{"formula": "PdCoCu4", "sg": "Pmmm", "xc": "SevenNet-l3i5 (machine-learned potential)", "average volume per atom [Å³ per atom]": 12.2}
{"formula": "Nb2V3Mo", "sg": "R-3m", "case": "-2% biaxial strain in the (0001) plane", "xc": "mBEEF", "average volume per atom [Å³ per atom]": 15.1}
{"formula": "TaW7", "sg": "I4/mmm", "xc": "HISS+SOC", "average volume per atom [Å³ per atom]": 16.0}
{"formula": "silver indium sulfide (AgInS2)", "sg": "Amm2", "measured": "AgInS2 (R-3m): volume 19.76 Å³/atom (diffraction)", "xc": "SevenNet-l3i5 (machine-learned potential)", "average volume per atom [Å³ per atom]": 25.5}